BaTi2TlO6 (Cm) / r2SCAN / mass density 5.610 g/cm³ / mean nearest-neighbour (NN) spacing 1.971 Å / a-axis lattice constant 9.532 Å / cell parameter along the b axis 5.756 Å / conventional-cell β 116.5 degrees
monoclinic As4Ga2In3N (Cm) / PET-OMAD-S (machine-learned potential) / Voigt–Reuss–Hill shear modulus 31.30 GPa / E_VRH 81.18 GPa / isotropic Poisson ratio (VRH) 0.297 / Vickers hardness (empirical model) 4.727 GPa / longitudinal sound speed in the polycrystalline material 4.337 km/s / speed of sound (shear waves, polycrystal) 2.332 km/s
TiCo (Pm-3m), -3.6% uniaxial strain along [111] / PET-OMat-S (machine-learned potential) / atomic volume 13.1 Å³ per atom
monoclinic diantimony tetroxide (SbO2) (C2/c), at the lattice parameters of BiO2 / HSE06 / calculated E_g (direct) 2.827 eV; vs experimental value: unstrained SbO2 (Pna21): band gap = 3.26 eV (powder, UV-vis absorption at room temperature)
GeH2Cl2 (C2/m) / HSE06+BSE / ground-state direct-exciton binding energy 0.682 eV / n at 589 nm including e–h interaction 2.238
rhombohedral As2Ga5NSb2 (R3m) / HSE06 / atomic volume 22.9 Å³ per atom
tetragonal HgLiNaTe2 (I-4m2) / r2SCAN / formation enthalpy -0.71 eV per atom
hexagonal AsAuCa (P-6m2), ε = +2.4% along [1-100], all other strain components zero / HSE06 / calculated bandgap energy 0.00 eV
TaNbPt (P4/nmm) / PBEsol / lowest ω_opt(Γ) (< 0 if imaginary) 77.63 cm⁻¹ / reflectivity at 589 nm 54.24 % / index of refraction n for 589 nm light 3.645 / Im(ñ) at 589 nm 3.208 / index of refraction n for 193 nm light 1.262 / Im(ñ) at 193 nm 2.794
orthorhombic LiS3Ta (Pnma) / PBEsol / atomic volume 18.2 Å³ per atom
MgCdZnHgS4 (I-4) / LDA (remark: doubtful: it includes the strain energy of another functional's geometry) / formation enthalpy -0.86 eV per atom
C6H3Cl3 (C2/c) / rVV10 (remark: doubtful) / CBM effective mass 1.13 mₑ